We ran GLLB-SC on vacancy-ordered double perovskite cesium hexachlorotellurate(IV) (Fm-3m) (under biaxial strain of +1% in the (001) plane) and found that its electron effective mass is 0.82 mₑ.

We ran r²SCAN on hafnium(IV) selenide (P21/c) and found that its volume per atom is 23 Å³ per atom.

When Hf2MoNbO8 (Amm2) is calculated with revTPSS, the DOS within ~0.4 eV of EF is 0.193 states/eV per atom, the spin polarization ratio near the Fermi energy is -97.42 % and the maximum spin magnetic moment on a single atom is 1.587 μ_B.

When VSiCSn (R3m) is calculated with rev-vdW-DF2, the DOS within ~0.2 eV of EF is 0.927 states/eV per atom, the spin polarization ratio near the Fermi energy is 8.97 % and the maximum spin magnetic moment on a single atom is 1.681 μ_B.

When BN (hexagonal, P63/mmc) is measured, the Young's modulus is 33.8 GPa (ceramic, 298 K, hot-pressed, perpendicular to pressing direction). When BN (zincblende, F-43m) is measured, the shear modulus is 410 GPa (ceramic, resonance ultrasound spectroscopy with micromechanics correction). We ran GGA-PBEsol on rock-salt boron nitride and found that its Voigt–Reuss–Hill shear modulus is 342.6 GPa, its Hill-averaged Young's modulus is 800.1 GPa, its elastic tensor component C11 is 577.3 GPa, its elastic tensor component C12 is 313.1 GPa and its elastic tensor component C44 is 634.7 GPa.

When Cd3Ga2SnO8 (Cm) (-2% biaxial strain in the (100) plane) is calculated with GGA-PBE (remark: doubtful), the mh* (harmonic average over directions) is 1.606 mₑ.

We ran LDA on GeSi2 (Imm2) (at a pressure of 1 GPa) and found that its volume per atom is 20 Å³ per atom.

When NaHTeO4 (P21/c) is calculated with GGA-PBE, the E_form is -1.1 eV per atom.

When InGaNAs (R3m) (+1% uniaxial strain parallel to [0001]) is calculated with GGA-PBE, the DOS within ~0.2 eV of EF is 0.115 states/eV per atom, the elastic strain energy is 0.844 meV/atom and the uniaxial tensile stress (negative in compression) is 1.379 GPa.

We ran SevenNet-l3i5 (machine-learned potential) on LaYAl2O6 (I-42m) (+1% uniaxial strain parallel to [001]) and found that its elastic strain energy is 0.813 meV/atom and its uniaxial tensile stress (negative in compression) is 2.418 GPa.

We ran r²SCAN on Pb2BiNbO6 (Amm2) and found that its electron effective mass is 0.59 mₑ.

We ran MACE-MPA-0 (machine-learned potential) on Al4NAs2Sb (R3m) and found that its softest optical mode frequency at q = 0 (negative if unstable) is 50.87 cm⁻¹.

When chalcopyrite copper gallium ditelluride (I-42d) (under biaxial strain of -0.8% in the (001) plane) is calculated with PET-OMAD-S (machine-learned potential), the softest optical mode frequency at q = 0 (negative if unstable) is 50.54 cm⁻¹.

We ran MACE-MPA-0 (machine-learned potential) on Sr4AgCuO8 (C2/m) (-4.5% biaxial strain in the (001) plane) and found that its elastic strain energy is 40.02 meV/atom and its average in-plane stress (tensile positive) is -10.84 GPa.

Measurements on unstrained NiF2 (tetragonal, P42/mnm) find an ordered moment of 2 μB (for Ni, 23 K). We ran GGA-PBEsol on rutile nickel difluoride (P42/mnm) (+1.6% (001) biaxial strain, out-of-plane dimension fixed) and found that its mh* (harmonic average over directions) is 6.394 mₑ, its maximum spin magnetic moment on a single atom is 1.573 μ_B, its elastic strain energy is 4.367 meV/atom and its average in-plane stress (tensile positive) is 3.850 GPa.

When CuIn (P4/mmm) (relaxed from Cmmm) is calculated with r²SCAN (remark: doubtful: it includes the strain energy of another functional's geometry), the E_form is 0.1 eV per atom.

When CdHgSe2 (P3m1) (+1.5% uniaxial strain along [1-100]) is calculated with PET-OMat-S (machine-learned potential), the elastic strain energy is 0.858 meV/atom and the uniaxial tensile stress (negative in compression) is 0.607 GPa.

When CoNiCu (I4mm) is calculated with MACE-MPA-0 (machine-learned potential) (remark: without LO-TO splitting), the highest optical phonon frequency at Γ is 233 cm⁻¹.

As measured, FeS (troilite, P-62c) has a density of 4.83 g/cm³. When iron monosulfide (P63/mmc) is calculated with GGA-PBE, the a is 3.332 angstrom, the c-axis lattice parameter is 5.093 angstrom, the D_calc is 5.961 g/cm³, the average nearest-neighbor distance is 2.307 angstrom and the smallest separation between any iron atom and another atom is 2.307 angstrom.

We ran revPBE on CoPt2Ni (Pmmm) (under biaxial strain of +1.5% in the (100) plane) and found that its DOS within ~0.2 eV of EF is 1.125 states/eV per atom, its Fermi-surface average of vF is 3.219 10⁵ m/s, its spin polarization ratio near the Fermi energy is -58.39 % and its maximum spin magnetic moment on a single atom is 1.954 μ_B.

When ordered GaTe0.6S0.4 (I4/mmm) (at a pressure of 1 GPa) is calculated with PBE+D3(BJ), the volume per atom is 22 Å³ per atom.

We ran GGA-PBEsol on Sc2InN3 (C2/m) and found that its electron effective mass is 0.40 mₑ.

We ran GGA-PBEsol on wurtzite cadmium(II) selenide (P63mc) (remark: without LO-TO splitting) and found that its highest optical phonon frequency at Γ is 190 cm⁻¹.

When ZrWS4 (P-6m2) (under biaxial strain of +2% in the (0001) plane) is calculated with GGA-PBEsol (remark: doubtful: the average over energy may be far from the value at the Fermi level itself, and can even change the other way), the DOS within ~0.2 eV of EF is 0.201 states/eV per atom.